Simulation summary

When a (111) film of Fe3Ni (about 8 Å thick, with Pt for the outermost Fe) is calculated with DFT-PBEsol, the work function is 5.4 eV. When a C substitutional on N (CN) (next to 2 Hf, 2 Ti and 2 Zr) in Hf2 N4 Ti1 Zr1 in I4/mmm, No. 139 (substitution level 1/16) is calculated with SevenNet-0 (machine-learned potential), the substitution energy is 1.3 eV. We ran HSE06@PBE on the (0001) surface of corundum-type In2O3 in R-3c (4.8 Å film) and found that its calculated smallest direct gap is 2.689 eV. Measurements on In2O3 (Ia-3) find an optical gap of 3.75 eV (undoped). When a wurtzite InAs(10-10) slab in P6_3mc, No. 186 (18.7 Å thick film) is calculated with PBE0+D3(BJ), the electron affinity is 4.0 eV. In the lab, InAs (phase not stated) shows an electron affinity of 4.9 eV (vacuum-cleaved surface). We ran DFT (r2SCAN) on an ordered Sn0.5Ge0.5Te(010) slab in Cm, No. 8 (8.6 Å thick film) and found that its mean distance to the nearest neighbour is 2.827 Å, its distance between the film's outermost nuclei is 6.629 Å and its shortest distance between two atoms is 2.752 Å. We ran DFT-PBEsol on an Ag2 Co1 Cu1(010) slab in C2/m, No. 12 (8.0 Å thick film) and found that its density of states within about 0.2 eV of the Fermi level is 0.830 states/eV per atom, its spin polarisation near the Fermi level is -60.86 % and its largest spin moment on one atom is 1.731 μB. When an Ag1 Al5 Cu4(010) slab in Cm, No. 8 (6.1 Å thick film) is calculated with DFT (r2SCAN) (remark: doubtful: it includes the strain energy of another functional's geometry), the surface energy is 1.3 J/m². We ran DFT-PBE on a trigonal Te(10-11) slab in P3_121, No. 152 (16.0 Å thick film) and found that its work function is 4.4 eV. In experiments on Te (P3121), the work function is 4.7 eV (polycrystal, preferred literature value). When As4 Ga2 In3 P1 in Cm, No. 8 is calculated with DFT-PBE, the lattice constant a is 7.316 Å, the lattice constant b is 4.224 Å and the lattice constant c is 17.42 Å. We ran DFT (r2SCAN) on a neutral Ti vacancy defect (VTi) in ordered TiSi0.5Ge0.5 in P-6m2, No. 187 (relative to the pure elements, supercell of 36 atoms) (remark: doubtful: it includes the strain energy of another functional's geometry) and found that its formation energy is 3.2 eV. We ran DFT-PBEsol on Co1 Ge1 Ni1 Si1 in Pmc2_1, No. 26 (remark: doubtful: it includes the strain energy of another functional's geometry) and found that its formation energy is -0.5 eV per atom. We ran HSE06@PBE on wurtzite InP and found that its calculated widest gap near the Fermi level is 1.280 eV and its calculated gap between filled and empty levels is 1.280 eV. Measurements on InP (P63mc) find a band gap of 1.42 eV (nanostructure, 300 K, photoluminescence). When a Bi2 Ca2 O1 Sr2(100) slab in Imm2, No. 44 (4.8 Å thick film) is calculated with PBE+D3, the electron affinity is 0.9 eV. When Au3 Li2 Sn1 in C2/m, No. 12 is calculated with SevenNet-0 (machine-learned potential), the formation energy is -0.4 eV per atom. We ran hybrid DFT (HSE06) on a 2D slab of Sb3 Sc1 Se1 Te5 (remark: doubtful) and found that its electron affinity is 4.0 eV. When the (11-20) surface of CdZnSSe in R3m (6.0 Å film) is calculated with DFT (r2SCAN), the electron affinity is 3.8 eV. When the (110) surface of chalcopyrite CuGaSe2 in I-42d (5.9 Å film) is calculated with DFT-PBEsol, the mean distance to the nearest neighbour is 2.367 Å, the distance between the film's outermost nuclei is 4.560 Å and the shortest distance between two atoms is 2.333 Å. When ordered GeTe0.25Se0.75 in R3m, No. 160 is calculated with PBE0@PBE, the calculated band gap is 1.2 eV. We ran DFT-PBEsol on a half-Heusler ScAuSn(110) slab (6.8 Å thick film) and found that its mean distance to the nearest neighbour is 2.757 Å, its distance between the film's outermost nuclei is 5.024 Å and its shortest distance between two atoms is 2.688 Å. We ran DFT-PBEsol on the (010) surface of GaAlN2 in Cm (4.7 Å film) and found that its ionization potential is 5.5 eV. When Al1 As2 Ga3 Sb2 in Fmm2, No. 42 is calculated with DFT-PBE, the density is 4.869 g/cm³, the mean distance to the nearest neighbour is 2.560 Å, the lattice constant a is 8.460 Å, the lattice constant b is 8.464 Å, the lattice constant c is 11.99 Å and the mean distance from Al to its 4 nearest neighbours is 2.592 Å. When a neutral Sn-on-Ge antisite in SnGeO4 in Pnc2 (24-atom cell, from the pure elements) is calculated with DFT (r2SCAN) (remark: doubtful: it includes the strain energy of another functional's geometry), the formation energy is -0.1 eV. We ran DFT-PBEsol on the (001) surface of SrSnP in P4/nmm (8.9 Å film) and found that its surface energy is 0.9 J/m². We ran DFT-PBEsol on an As1 Ga1 In1 N1(11-20) slab in R3m, No. 160 (3.6 Å thick film) and found that its electron affinity is 4.0 eV.